Formula & Space group & System & Theory & Result & experiment \\
\hline
LaWO$_{4}$Br & P$\bar{1}$ & - & r2SCAN meta-GGA & atomic volume 20.1 Å3/atom & - \\
Sr$_{2}$Cu(PO$_{4}$)$_{2}$ & C2/m & - & r2SCAN meta-GGA & maximum magnetic moment on an individual atom 0.68 Bohr magnetons; saturation magnetic polarisation J$_{s}$ 0.00 T; energy of the lowest non-ferromagnetic order relative to the ferromagnetic state -16 meV per magnetic atom & - \\
Ag$_{6}$V$_{2}$F$_{9}$ & C2/c & - & r²SCAN+U & density ρ 6.39 g cm⁻³; E$_{hull}$ (compound itself excluded from the hull) 34 meV per atom; DOS at E$_{F}$ 0.21 per eV per atom & - \\
CeIrIn & P-62m & - & DFT (PBE) & bulk modulus B$_{0}$ 110 GPa & - \\
Cr5O8 & C2/m & transition: Curie & PBE force theorem, Monte Carlo & T$_{C}$ (magnetic force theorem) 358 K & - \\
BaBi$_{2}$O$_{4}$ & P4/mmm & - & r²SCAN+rVV10 & E$_{f}$ -1.71 eV/atom & - \\
alumotantite (aluminum tantalate) & - & - & r2SCAN meta-GGA & E$_{f}$ -3.21 eV/atom & - \\
Ca$_{4}$Fe$_{3}$TaO$_{12}$ & P$\bar{1}$ & - & r²SCAN+U & net magnetic moment μ 0.65 Bohr magnetons per atom & - \\
Pb$_{2}$ZnWO$_{6}$ (lead zinc tungstate) & R3 & - & DD-r²SCANH with spin-orbit coupling & bandgap difference (lowest direct − fundamental, DD-r2SCANH) 0.32 eV & - \\
CsNa2P & Fm-3m & - & r²SCAN+rVV10 & density ρ 3.28 g cm⁻³; atomisation energy per atom 1.97 eV/atom & - \\
CaFeSiO$_{5}$ & C2/c & - & r2SCAN meta-GGA & E$_{f}$ -2.56 eV/atom & - \\
Cu$_{2}$S (copper(I) sulfide) & P$\bar{1}$ & - & r2SCAN meta-GGA & bulk modulus B$_{0}$ 54 GPa & - \\
OsK2I6 & P4/mnc, #128 & - & r²SCAN+rVV10 & net magnetic moment μ 0.00 Bohr magnetons per atom & - \\
YCoGa$_{5}$ & P4/mmm & compare: unasked & DFT (PBE) & volume per atom (PBE) 17.47 Å3/atom; formation energy (DFT-PBE) -0.464 eV/atom & - \\
BaMnRuH$_{6}$ & Fdd2 & - & r2SCAN meta-GGA & net magnetic moment μ 0.00 Bohr magnetons per atom & - \\
rock-salt tin selenide & Fm$\bar{3}$m & - & r²SCAN+rVV10 & atomic volume 26.8 Å3/atom & volume 27.27 Å³/atom (diffraction) \\